Calculations on rocksalt lead telluride (+2% strain along the [001] axis, no transverse cell relaxation) with PBE (remark: doubtful) yield an ε∞ (isotropic average) of 25.66 and a n∞ (orientational average) of 5.066. When unstrained PbTe (Fm-3m) is measured, the refractive index is 5.5 (infrared). When unstrained PbTe (NaCl type, Fm-3m) is measured, the electronic permittivity is 32.8 (300 K).

With PBE, we obtain for Pb3S2Se (I4/mmm, No. 139) (+2.4% biaxial strain parallel to (001)) (remark: doubtful) an ε∞ (isotropic average) of 16.45 and a n∞ (orientational average) of 4.056.

With PBE, we obtain for ZrNF (zirconium nitride fluoride) (F-43m, No. 216) (+1% strain along the [001] axis, no transverse cell relaxation) an ε∞ (isotropic average) of 6.760.

With LDA, we obtain for alpha-PbO2-type magnesium hydride (input cell of Pbcn symmetry) an ε∞ (isotropic average) of 4.314 and a n∞ (orientational average) of 2.077. Experiment gives MgH2 (alpha, rutile type, P42/mnm) a refractive index of 1.95 (at 589.3 nm, in the basal plane, optical measurement).

Calculations on rutile hafnia (+2.4% uniaxial deformation along [100]) with PBE yield an ε∞ (isotropic average) of 4.698. Experimentally, unstrained HfO2 (phase not stated) has an electronic permittivity of 4 (refractive index squared).

Calculations on Li2SiO3 (lithium metasilicate) (Cmc21, No. 36) with PBE yield an ε∞ (isotropic average) of 2.710 and a n∞ (orientational average) of 1.646. Measurements on Li2SiO3 (Cmc21) find a refractive index of 1.604 (greatest principal value).

Calculations on zincblende zinc sulphide (under 2 GPa pressure) with PBE yield an ε∞ (isotropic average) of 5.904. When ZnS (cubic, F-43m) at ambient pressure is measured, the electronic permittivity is 5.13.

With PBE, we obtain for ZnRh2O4 (zinc rhodium oxide) (Fd-3m, No. 227) (remark: doubtful) an ε∞ (isotropic average) of 8.919 and a n∞ (orientational average) of 2.986.

With PBEsol, we obtain for LiCaP (P-62m, No. 189) (+1% biaxial strain parallel to (0001)) (remark: doubtful) an ε∞ (isotropic average) of 8.469 and a n∞ (orientational average) of 2.910.

With PBEsol, we obtain for YScBN3 (Imm2) (remark: doubtful) an ε∞ (isotropic average) of 10.11 and a n∞ (orientational average) of 3.180.

Calculations on CsCl (Pm-3m) with LDA yield an ε∞ (isotropic average) of 3.155. In the lab, CsCl (Pm-3m) shows an electronic permittivity of 2.6 (square of refractive index).

With PBEsol, we obtain for Mg2CdZnO4 (Pm, No. 6) (-1% biaxial strain parallel to (001)) (remark: doubtful) an ε∞ (isotropic average) of 4.160 and a n∞ (orientational average) of 2.039.

With PBE, we obtain for PbZnSeTe (P3m1, No. 156) (same cell size and shape as PbCdSeTe) (remark: doubtful) an ε∞ (isotropic average) of 8.726 and a n∞ (orientational average) of 2.954.

Calculations on ordered In0.5Al0.5P (P3m1, No. 156) with PBE+D3 yield an ε∞ (isotropic average) of 9.098.

Calculations on ilmenite NaSbO3 (R-3) (+1% biaxial strain in the (0001) plane) with LDA yield an ε∞ (isotropic average) of 3.427, a n∞ (orientational average) of 1.851 and a double refraction (ne − no) of -0.246. In experiments on unstrained NaSbO3 (R-3), the refractive index is 1.75 (powder, commercial grade, about 95% pure) and the size of the birefringence is 0.21 (at 589 nm, optically negative, rotary compensator).

With PBE, we obtain for rocksalt gallium nitride (Fm-3m, No. 225) an ε∞ (isotropic average) of 8.050, a n∞ (orientational average) of 2.837 and a double refraction (ne − no) of 0.000. In experiments on GaN (P63mc), the refractive index is 2.29 (300 K, infrared). In experiments on GaN (hexagonal, P63mc), the electronic permittivity is 5.35 (298 K).